First-principles data

In2 P1 Sb1 in Pm, no. 6, neutral In$_{P}$ defect (site 2 of 3), 24 atoms/cell / DFT-r2SCAN / average outward displacement of the defect's nearest neighbors 0.173 Å / maximum host-atom displacement Δr$_{max}$ 0.303 Å
Ag4 Li1 Pd1 Pt10 in Cmmm, no. 65 / DFT-r2SCAN / E$_f$ -0.12 eV atom⁻¹
Cd1 Hg2 Se1 Te2 in Imm2, no. 44 / r²SCAN+D3(BJ)+SOC (remark: doubtful: it includes the strain energy of another functional's geometry) / E$_f$ -0.34 eV atom⁻¹
Ca1 Cu2 Zn3 in P6/mmm, no. 191, neutral V$_{Cu}$ defect, pure-element reservoirs, 36-atom supercell / WC (remark: doubtful: it includes the strain energy of another functional's geometry) / defect formation enthalpy ΔH$_f$ 1.21 eV
Hf4ZnC2Sb in P-6m2, Ta substituting for Hf (site 1 of 2), 1 in 16 / AM05 (remark: doubtful: it includes the strain energy of another functional's geometry) / energy of substitution 0.76 eV
Cu2 Ni1 Pd1 in R$\bar{3}$m, no. 166, (10$\bar{1}$0) face, film thickness 6.7 Å / HISS (remark: doubtful) / E$_{vac}$ − E$_F$ 4.58 eV
As3 Ga2 In2 Sb1 in Cm, no. 8, (010) face, film thickness 10.6 Å / HSEsol / computed energy gap 1.18 eV
Al2 Mg2 S3 Te2 in P$\bar{3}$m1, no. 164, 2D sheet, thickness 1 layer / rev-vdW-DF2 / computed energy gap 2.48 eV
Al2 C3 Hf2 Ti3 in R3m, no. 160, N$_{C}$ defect (next to 6 Hf), site fraction 1/12 / SOGGA11 (remark: doubtful: it includes the strain energy of another functional's geometry) / energy of substitution -1.50 eV
Ge8 Si5 Sn3 in Pm, no. 6, Ga$_{Sn}$ defect (site 1 of 3), site fraction 1/6 / DFT-r2SCAN / computed occupied-unoccupied gap 0.000 eV
Au3 Ni2 Pd1 Sn6 in P$\bar{3}$m1, no. 164, (10$\bar{1}$0) face, film thickness 7.1 Å / DFT-r2SCAN / density of electronic states g(E) within roughly 0.2 eV on either side of the Fermi level 0.529 states/eV per atom
C2 P1 Sb1 Ti4 in P$\bar{6}$m2, no. 187, Sn$_{Sb}$ defect, site fraction 1/4 / r²SCAN+SOC / density of electronic states g(E) within roughly 0.4 eV on either side of the Fermi level 0.439 states/eV per atom
HfTiSe2Te2 in P3m1, Bi substituting for Te (site 2 of 4), 1 in 12 / PET-MAD-S 1.6 (machine-learned potential) (remark: doubtful: it includes the strain energy of another functional's geometry) / energy of substitution 1.34 eV
Al1 Pd2 Sr1 in Pmmn, no. 59, (010) face, film thickness 10.3 Å / DFT (LDA) / E$_{vac}$ − E$_F$ 3.74 eV
Sc2Se in P63/mmc, (10-10) surface, 9.2 Å film / DFT-r2SCAN / surface energy 1.16 J m⁻²
full-Heusler VCo$_2$Ga, (110) face, film thickness 6.0 Å / DFT (LDA) / net magnetization 0.00 μB per atom
Au1 Ni1 Sn6 in C2/m, no. 12, Pb$_{Sn}$ defect (site 3 of 4), site fraction 1/24 / OFR2 (remark: doubtful: it includes the strain energy of another functional's geometry) / energy of substitution 0.19 eV
Cs2 F6 Ti1 in Fm$\bar{3}$m, no. 225, (110) face, film thickness 6.4 Å / optB88-vdW / electron affinity (EA) 3.15 eV
Al1 In1 Li2 Se4 in I$\bar{4}$2m, no. 121, Pb$_{In}$ defect, site fraction 1/4 / r²SCAN+rVV10 (remark: doubtful) / net spin magnetic moment per cell 0.067 μ_B / largest local magnetic moment (spin contribution) 0.009 μ_B
O4 Si1 Zn2 in I$\bar{4}$2m, no. 121, (100) face, film thickness 11.8 Å / DFT-PBEsol / ionization potential (IP) 7.77 eV
wurtz-stannite Cu$_2$CdSiS$_4$, Au$_{Si}$ defect, site fraction 1/4 / DFT-HSE06 / computed widest gap in the density of states around E$_F$ 1.643 eV / computed occupied-unoccupied gap 0.000 eV [measured: undoped Cu2CdSiS4 (Pmn21): optical gap = 2.52 eV (at an unstated temperature, by diffuse reflectance spectroscopy)]
Lu1 Mo1 O6 Ra2 in Fm$\bar{3}$m, no. 225, (110) face, film thickness 11.8 Å / DFT-r2SCAN / E$_{vac}$ − E$_F$ 2.80 eV
La2 O9 W2 in P$\bar{1}$, no. 2, As$_{W}$ defect (5-fold site), site fraction 1/4 / DFT-r2SCAN / net spin magnetic moment per cell 1 μ_B / largest local magnetic moment (spin contribution) 0.496 μ_B
Pd6 Zn1 Zr1 in P4/mmm, no. 123, neutral Zn$_{Pd}$ defect (site 2 of 2), 32 atoms/cell / DFT-PBEsol / density of electronic states g(E) within roughly 0.4 eV on either side of the Fermi level 0.524 states/eV per atom
Cu2 S3 Si1 in Cmc2$_1$, no. 36, (100) face, film thickness 16.2 Å / DFT-r2SCAN / electron affinity (EA) 3.45 eV
PuTe in Fm-3m, Y substituting for Pu, 1 in 16 / DFT-HSE06 / net spin magnetic moment per cell 89.27 μ_B / largest local magnetic moment (spin contribution) 5.424 μ_B
Ba1 Ge1 P1 Rh2 in I4mm, no. 107, (100) face, film thickness 6.0 Å / DFT-HSE06 (remark: doubtful: it includes the strain energy of another functional's geometry) / surface energy 1.23 J m⁻²
Hf3 Te2 in I4/mmm, no. 139, S$_{Te}$ defect, x_S = 25% / DFT (LDA) / density of electronic states g(E) within roughly 0.4 eV on either side of the Fermi level 0.540 states/eV per atom
Au4 Ta1 in C2/m, no. 12, neutral Au$_{Ta}$ defect, 30-atom supercell, Au-rich conditions / DFT-PBEsol / defect formation enthalpy ΔH$_f$ -0.49 eV
Ni1 O3 Sn1 in R3c, no. 161, Cu$_{Ni}$ defect, site fraction 1/8 / DFT-r2SCAN / a-axis lattice constant 5.219 Å / cell length c 14.01 Å / mean distance between the dopant and its 6 nearest neighbours 2.115 Å / change in average atomic volume 0.169 %
Au1 Pd2 Sc5 in I4/mcm, no. 140, neutral Pd$_{Sc}$ defect (12-fold site), 32 atoms/cell / DFT-r2SCAN / density of electronic states g(E) within roughly 0.4 eV on either side of the Fermi level 0.965 states/eV per atom
Cd2 Mg1 S4 Zn1 in R3m, no. 160, (11$\bar{2}$0) face, film thickness 10.0 Å / WC / electron affinity (EA) 3.84 eV